First-principles data

We ran WC on Hf3Si3N8 (Pm) and found that its formation energy is -1.47 eV/atom. When HgAg₃ (Pm3̄m, #221) (on the lattice of HgTi3) is calculated with PET-OMAD-S (machine-learned potential), the bulk modulus is 124 GPa. When GeHf5N8 (Pm) is calculated with GLLB-SC (remark: doubtful), the hole mass (harmonic mean over directions) is 1.922 m_e. As measured, YS (Fm-3m) has a volume of 20.65 Å³/atom (diffraction). We ran DFT (PBE) on rock-salt yttrium monosulfide and found that its volume is 21.1 Å³/atom. We ran DFT (PBEsol) on lanthanum scandate (LaScO₃) (R3̄c, #167) (at 6 GPa) and found that its electron effective mass is 1.01 m_e. When Ba₂SrTi₃O₉ (Amm2, #38) (+1.6% biaxial strain in the (001) plane, other dimensions held) is calculated with PET-OMAD-S (machine-learned potential), the energy relative to the unstrained cell is 7.004 meV/atom and the mean in-plane stress, positive in tension is 5.391 GPa. When SnSiO₄ (Cmmm, #65) (-0.5% uniaxial strain along [100]) is calculated with HSE06@PBE, the calculated smallest direct gap is 3.709 eV. When Al2O3 (R3m) (-3% biaxial strain in the (0001) plane) is calculated with DFT (PBEsol), the lowest optical phonon at the zone centre (negative if imaginary) is 203.4 cm⁻¹. When FeCoNi (P3m1, #156) is calculated with DFT (r2SCAN) (remark: doubtful: it includes the strain energy of another functional's geometry), the formation energy is 0.03 eV/atom. When Ga₂AlAs₃ (P3m1, #156) (P3m1 order with 33% unlike pairs) is calculated with DFT (PBE), the formation energy is -0.38 eV/atom. When Pd₂Pt₆GeSi₇ (Pm, #6) is calculated with DFT-LDA (remark: doubtful: it includes the strain energy of another functional's geometry), the formation energy is -0.68 eV/atom. We ran DFT-LDA on AgCuAl (P3m1, #156) (at 6 GPa) and found that its volume is 13.5 Å³/atom. When TiSiC2 (R3m) is calculated with PET-OMAD-S (machine-learned potential), the elastic constant C11 is 247.8 GPa, the elastic constant C12 is 112.6 GPa, the elastic constant C13 is 75.73 GPa, the elastic constant C33 is 328.1 GPa and the elastic constant C44 is -37.54 GPa. As measured, unstrained ZrO2 (tetragonal, P42/nmc) has a static permittivity of 26 (ceramic, 298 K, at 100 kHz). We ran DFT (PBEsol) on t-zirconia (+3% uniaxial strain along [110]) and found that its static dielectric constant is 82.7. When SnMo₃Te₈ (Pmm2, #25) is calculated with DFT (PBE), the density of states within about 0.4 eV of the Fermi level is 0.444 states/eV per atom. As measured, Ir (Fm-3m) has a longitudinal speed of sound of 5.38 km/s (298 K), a transverse speed of sound of 3.145 km/s (298 K, quasi-isotropic) and a Debye temperature of 420 K (calorimetric, limit T to 0 K). When fcc Ir (Fm-3m) is calculated with MACE-MPA-0 (machine-learned potential), the longitudinal speed of sound in a polycrystal is 5.808 km/s, the transverse speed of sound in a polycrystal is 3.199 km/s and the elastic Debye temperature is 436.9 K. In experiments on CdS0.8Te0.2 (alloy, wurtzite, P63mc), the optical gap is 2.0 eV (film, direct allowed transition, optical transmission). We ran hybrid DFT (HSE06) on Cd₅S₄Te (R3m, #160) and found that its calculated smallest direct gap is 0.626 eV. We ran HSE06@PBE on Cd4Zn4S7Se (P3m1) and found that its calculated band gap is 2.10 eV. When Y₂PbTiO₆ (R32, #155) is calculated with PBEsol+U, the electron effective mass is 2.38 m_e. When fluorite-type nickel disilicide is calculated with DFT (PBEsol) (remark: without LO-TO splitting), the highest zone-center phonon is 330 cm-1. When CoCuTe₃ (C2/m, #12) is calculated with rev-vdW-DF2, the formation energy is 0.01 eV/atom. Measurements on NiAl (Pm-3m) find a density of 5.86 g/cm³. We ran DFT (PBEsol) on nickel monoaluminide (NiAl) (Pnma, #62) and found that its density is 5.959 g/cm³, its mean distance to the nearest neighbour is 2.442 Å, its lattice constant a is 4.695 Å, its lattice constant b is 4.107 Å, its lattice constant c is 4.952 Å and its mean distance from the Al site to its 8 nearest neighbours is 2.527 Å. When Cs2Cd2Cl3Br3 (Pmm2) is calculated with PET-MAD-S 1.6+D3(BJ) (machine-learned potential) (remark: without LO-TO splitting), the highest zone-center phonon is 252 cm-1. When carbon dioxide (CO₂) (Ima2, #46) is calculated with SCAN, the calculated band gap is 7.84 eV. We ran DFT (PBEsol) on Mg₃Cd₅O₈ (Pm, #6) and found that its density is 5.463 g/cm³, its mean distance to the nearest neighbour is 2.067 Å, its lattice constant a is 8.210 Å, its lattice constant b is 3.451 Å, its lattice constant c is 8.216 Å and its β of the conventional cell is 94.93 °. Measurements on Nb (Im-3m) find a volume of 18.56 Å³/atom (diffraction). We ran DFT (PBE) on niobium (Nb) (Fm3̄m, #225) and found that its volume is 18.7 Å³/atom. We ran DFT (PBE) on Fe₂Rh₂Hg₅ (Fmmm, #69) and found that its formation energy is 0.21 eV/atom. We ran DFT (PBE) on NaSnO₃ (P4mm, #99) (remark: doubtful: the average over energy may be far from the value at the Fermi level itself, and can even change the other way) and found that its density of states within about 0.2 eV of the Fermi level is 1.015 states/eV per atom. We ran DFT (r2SCAN) on Sr₂HfZrO₆ (I4/m, #87) (+1.6% biaxial strain in the (001) plane) and found that its volume is 14.1 Å³/atom. We ran PET-OMat-S (machine-learned potential) on GaB₂Al₃Sb₆ (P31m, #157) (remark: without LO-TO splitting) and found that its highest zone-center phonon is 499 cm-1. We ran DFT (PBE) on Cs2CuInBr6 (I4/mmm) and found that its lowest optical phonon at the zone centre (negative if imaginary) is -46.72 cm⁻¹. When Pd₄GeSi (P6̄m2, #187) (at 6 GPa) is calculated with DFT (PBEsol), the volume is 13.8 Å³/atom.